Computed values

crystal; space group; method; remark; result; measured
rhombohedral CNi3; -; rev-vdW-DF2; not checked against measurements; formation energy 0.0 eV per atom; CNi3 (hexagonal, R-3c): formation enthalpy 36 kJ/mol, or 0.0933 eV/atom (298 K)
IrF3; R-3c; RPBE//rev-vdW-DF2; not checked against measurements; formation energy -1.1 eV per atom; formation enthalpy -1013 kJ/mol for Ir2F6 (0 K)
Ti3P-type SiTa3; -; rev-vdW-DF2; -; formation energy -0.4 eV per atom; formation enthalpy -0.4 eV/atom (298 K)
WOCl4; I4; RPBE//rev-vdW-DF2; "not checked against measurements; has imaginary modes"; formation energy (from solid W and O₂ gas and Cl₂ gas) -1.1 eV per atom; -
β-HNi; -; RPBE//rev-vdW-DF2; not checked against measurements; formation energy 0.0 eV per atom; formation enthalpy -4.4 kJ/mol
NbI5; P-1; RPBE//rev-vdW-DF2; "not checked against measurements; has imaginary modes"; formation energy (from solid Nb and I₂ gas) -0.4 eV per atom; -
P3Ti4; I-43d; rev-vdW-DF2; not checked against measurements; formation energy (from solid Ti and black phosphorus) -1.2 eV per atom; -
CoO; R3m; RPBE//rev-vdW-DF2; "not checked against measurements; has imaginary modes; open d shells are described poorly without a U"; formation energy -0.6 eV per atom; CoO (cubic, Fm-3m): formation enthalpy -237.9 kJ/mol (298.15 K)
Ti3O5; C2/m; r2SCAN+rVV10//rev-vdW-DF2; not checked against measurements; formation energy -3.3 eV per atom; formation enthalpy -2459 kJ/mol (298 K, Kubaschewski thermochemical tables)
CrB-type BTa; -; RPBE//rev-vdW-DF2; not checked against measurements; formation energy -0.8 eV per atom; -
MoP4; C2/c; optB88-vdW//rev-vdW-DF2; not checked against measurements; formation energy (from solid Mo and black phosphorus) -0.3 eV per atom; -
MnP-type NiSi; Pnma; RPA@PBEsol//rev-vdW-DF2; "not checked against measurements; counts from a ferromagnet, for which the RPA is doubtful"; formation energy -0.4 eV per atom; formation enthalpy -85.772 kJ/mol
gamma-brass Rh2Zn11; -; RPBE//rev-vdW-DF2; not checked against measurements; formation energy -0.2 eV per atom; -
rock salt CHf; Fm-3m; rev-vdW-DF2; not checked against measurements; formation energy -1.0 eV per atom; formation enthalpy -208 kJ/mol (fcc metal sublattice, 298 K)
marcasite P2Ru; -; rev-vdW-DF2; not checked against measurements; formation energy (from solid Ru and black phosphorus) -0.6 eV per atom; -
cubic NV; -; r2SCAN+rVV10//rev-vdW-DF2; "not checked against measurements; has imaginary modes"; formation energy -1.2 eV per atom; formation enthalpy -217.1 kJ/mol (298.15 K)